Computed values

With rVV10, we obtain for H7 N1 Pb2 S1 [Cc] a volume of 15 Å³/atom.
Calculations on Ni3 Pt4 W2 [C2/m] (under uniaxial strain of +1.2% in the [100] direction) with PET-OMat-S (machine-learned potential) yield a volume of 14 Å³/atom.
Calculations on La [I4/mmm] with HSE yield a volume of 39 Å³/atom. Experiment gives La (Fm-3m) a volume of 37.30 Å³/atom (diffraction).
Calculations on Hg2 Sb1 Zr1 [I4̄m2] (under biaxial strain of -1.6% in the (001) plane) with HSE yield a volume of 22 Å³/atom.
Calculations on Ta1 V6 Zr1 [Amm2] with r²SCAN yield a volume of 15 Å³/atom.
Calculations on Na2 Nb2 S5 Se1 [Cm] with GGA-PBEsol yield a volume of 20 Å³/atom.
With r²SCAN, we obtain for Cu2 P4 Si1 Sn1 [Fmm2] a volume of 19 Å³/atom.
Calculations on C8H10N2 [P21/c] (at 6 GPa) with r2SCAN+D3(BJ) yield a volume of 7 Å³/atom. Measurements on C8H10N2 (P21/c) at ambient pressure find a volume of 9.35 Å³/atom (295 K, diffraction).
Calculations on Mn1 Si2 V5 [P4̄m2] (under uniaxial strain of +1.5% in the [001] direction) with PET-MAD-S 1.6 (machine-learned potential) yield a volume of 12 Å³/atom.
With optB88-vdW, we obtain for Cd5HgO6 [C2/m] (-0.8% biaxial strain in the (001) plane) a volume of 13 Å³/atom.
With r²SCAN, we obtain for Ge6SSe3Te2 [P3m1] a volume of 25 Å³/atom.
Calculations on Au2 U1 [P6/mmm] with r²SCAN (remark: not the ground state; doubtful: it relaxed to a cell whose proportions differ from the given one's by over 8%) yield a volume of 21 Å³/atom. When it is measured, the volume is 20.31 Å³/atom (diffraction).
Calculations on Ir2 Mg2 Ti1 V1 Zn2 [P4̄m2] with SevenNet-0 (machine-learned potential) yield a volume of 15 Å³/atom.
Calculations on Lu1 Sb1 Sc1 [I4/mmm] with GGA-PBEsol yield a volume of 24 Å³/atom.
Calculations on YSc2Te3 [P-3m1] with MACE-MPA-0 (machine-learned potential) yield a volume of 27 Å³/atom.
With GGA-PBEsol, we obtain for Cu2SnTe3 [Imm2] (at 1 GPa) a volume of 27 Å³/atom.